Simulation summary

We ran r²SCAN+D3(BJ)-ATM on Ta₃W (#71) and found that its volume is 17.3 Å³/atom.

We ran HISS on C4SiGe3 (R3m) and found that its density of states within about 0.2 eV of the Fermi level is 0.124 states/eV per atom.

When Sc₂SiGeSe₆ (#146) is calculated with HSE06+D3(BJ), the volume is 23.2 Å³/atom.

We ran PBEsol0 on AgTlGeSe₄ (#82) (keeping the AgInGeSe₄ lattice) and found that its computed band gap is 1.68 eV.

When SbCrO₃ (#161) is calculated with SOGGA11, the magnetic moment is 0.00 μB/atom.

When Ba₂SrS₃ (#164) is calculated with PBEsol, the hole mass (harmonic mean over directions) is 0.521 m_e, the shear modulus (Hill average) is 28.39 GPa, the Young's modulus (Hill average) is 71.19 GPa, the elastic constant C11 is 82.89 GPa and the elastic constant C12 is 26.18 GPa.

We ran r2SCAN on ilmenite-type MgGeO₃ (under uniaxial strain of -3% in the [0001] direction) (remark: without LO-TO splitting) and found that its highest zone-center phonon is 732 cm-1. Experiment gives unstrained MgGeO3 (R-3) a highest zone-centre phonon of 719 cm⁻¹ (powder, 293 K, Raman spectroscopy).

We ran RPA@r²SCAN on RuB (#109) and found that its energy relative to the P-6m2 structure is 78.52 meV/atom.

We ran LDA on ordered Si₀.₅Ge₀.₁₂₅Sn₀.₃₇₅ (#35) and found that its lowest optical phonon at the zone centre (negative if imaginary) is 59.86 cm⁻¹.

We ran PBEsol on Cs₂LiAuF₆ (#139) (shear strain of +6.75% between the [110] and [001] directions) and found that its static dielectric constant is 12.2.

We ran PBEsol on HSE06 bands+SOC on BeTe (#216) (under biaxial strain of +1% in the (111) plane) and found that its electron mobility at 300 K (mean over directions) is 336.4 cm²/(V s), its electron mobility at 300 K (in the strained plane, on average) is 351.2 cm²/(V s), its electron mobility at 300 K (normal to the strained plane) is 306.8 cm²/(V s), its hole mobility at 300 K (mean over directions) is 565.1 cm²/(V s), its hole mobility at 300 K (in the strained plane, on average) is 393.7 cm²/(V s) and its hole mobility at 300 K (normal to the strained plane) is 908.0 cm²/(V s). As measured, unstrained BeTe (zincblende, F-43m) has a hole mobility of 20 cm²/(V s) (298 K).

We ran SevenNet-l3i5 (machine-learned potential) on NaScCdH₆ (#174) and found that its volume is 10.7 Å³/atom.